Calculated properties

r2SCAN predicts that tetragonal Rb2CdF4 [I4/mmm] has a mean atomic volume of 19.3 Å³/atom.
HSEsol gives orthorhombic Rb2P2S6 [Immm] a mean atomic volume of 27.5 Å³/atom.
PBE predicts that tetragonal BeCN2 [P4_2/mmc] has a mean atomic volume of 14.3 Å³/atom.
r²SCAN+rVV10 predicts that hexagonal thorium(III) chloride (ThCl3) [P6_3/mmc] has a mean atomic volume of 32.5 Å³/atom.
PBE gives Na2MnFeH6 [P-3m1] a mean atomic volume of 11.3 Å³/atom.
r²SCANh predicts that tetragonal perovskite potassium metaniobate has a mean atomic volume of 12.9 Å³/atom. Measurements on KNbO3 (P4mm) find a volume of 12.98 Å³/atom (diffraction).
r2SCAN gives rhombohedral Cu3Hg(OH)6Cl2 [R-3m] a mean atomic volume of 11.5 Å³/atom.
r2SCAN gives cubic Ce3Ni6Si2 [Im-3m] a mean atomic volume of 15.3 Å³/atom. Experiment gives Ce3Ni6Si2 (Im-3m) a volume of 15.80 Å³/atom (diffraction).
HSE06 predicts that monoclinic lutetium orthoarsenate (LuAsO4) [P2/c] has a mean atomic volume of 11.0 Å³/atom. As measured, LuAsO4 (I41/amd) has a volume of 12.53 Å³/atom (diffraction).
HSEsol predicts that Cu2Mg2Se2S [R-3m] has a mean atomic volume of 17.4 Å³/atom.
r²SCAN+U gives orthorhombic CuNiF4 [Cmmm] a mean atomic volume of 11.5 Å³/atom.
r²SCAN+U+rVV10 gives triclinic Ca2MnO2(OH)3 [P-1] a mean atomic volume of 11.1 Å³/atom.
PBE gives tetragonal FeHf2Ta3O12 [I-4m2] a mean atomic volume of 13.7 Å³/atom.
r²SCAN+U predicts that triclinic NaMo2O4 [P-1] has a mean atomic volume of 13.6 Å³/atom.
r2SCAN predicts that PuFe4P12 [Im-3] has a mean atomic volume of 13.7 Å³/atom.
r²SCAN+rVV10 gives hexagonal RbBa3N [P6_3/mmc] a mean atomic volume of 53.5 Å³/atom.